Simulation summary

PdCoFe2 [Pmmm, no. 47], -1% (010) biaxial strain | MACE-MPA-0 (machine-learned potential) | volume per atom 12.8 Å3/atom
InAlO3 [R3c] | PBE | ρ_calc 5.981 g/cc | average distance from each atom to its closest neighbor 1.950 Å | cell parameter a 5.197 Å | c 13.52 Å | avg. NN distance at the In site (6 neighbors) 2.212 Å
Ga2InPSb2 [I-4m2, no. 119] | PET-MAD-S 1.6 (machine-learned potential) | formation energy from the elements -0.23 eV per atom
orthorhombic calcium chloride [Pnnm, no. 58] | SCAN | volume per atom 27.6 Å3/atom; vs lab value: volume 28.09 Å³/atom (diffraction)
WMoSe4, sheet, +2.4% biaxial strain in its plane | LAK | electron affinity (EA) 3.95 eV
MgGeZn2O4 [Pm, no. 6] | RPBE | volume per atom 13.9 Å3/atom
TiSi4C5 [R3m, no. 160] | GFN1-xTB (tight binding) | average electron effective mass 1.71 mₑ
rock-salt zinc(II) oxide, -1% (001) biaxial strain | LDA | theoretical smallest direct gap 2.666 eV; vs lab value: unstrained ZnO (P63mc): band gap 3.2 eV (bulk)
HfTaNb2N4 [C2/m], -2% uniaxial strain along [100] | PET-OMat-S (machine-learned potential) | volume per atom 11.1 Å3/atom
Na5AuO2S [P4/mmm], -2.4% biaxial strain in the (001) plane, other dimensions held | PBE | harmonic average of the effective mass of holes over crystal directions 1.460 mₑ | energy relative to the unstrained structure 6.522 meV/atom | mean in-plane normal stress in the tension-positive convention -2.148 GPa
trigonal selenium [P3221, no. 154] | PBE+D3(BJ) | ρ_calc 5.367 g/cc | average distance from each atom to its closest neighbor 2.445 Å | cell parameter a 4.060 Å | c 5.135 Å | closest interatomic contact involving selenium 2.445 Å; vs lab value: density 4.79 g/cm³ (α, blue, hexagonal, 293 K), a = 4.366, c = 4.959 Å (hexagonal, 298 K)
Ti7ZrN4 [Cm, no. 8], -1% (001) biaxial strain | GFN1-xTB (tight binding) (remark: doubtful: it relaxed to a cell whose proportions differ from the given one's by over 8%) | energy relative to the unstrained structure 2.187 meV/atom | mean in-plane normal stress in the tension-positive convention -3.491 GPa
WSnO5 [Pmm2, no. 25], pressure: 8 GPa | r2SCAN | cell parameter a 3.776 Å | b-axis length 13.20 Å | c 3.778 Å | ρ_calc 6.747 g/cc | average distance from each atom to its closest neighbor 1.869 Å | minimum first-shell distance around O 1.772 Å
ScRbH4 [I-4m2, no. 119] | PBEsol | volume per atom 15.6 Å3/atom
Cd4KAs3 [R-3m, no. 166] | rVV10 | mean density of states in a window of roughly ±0.2 eV centred on EF 0.041 states/eV per atom
BiMn2CuSe4 [Cm, no. 8], uniaxial strain ∥ [010]: +2% | PET-OMat-S (machine-learned potential) | volume per atom 26.9 Å3/atom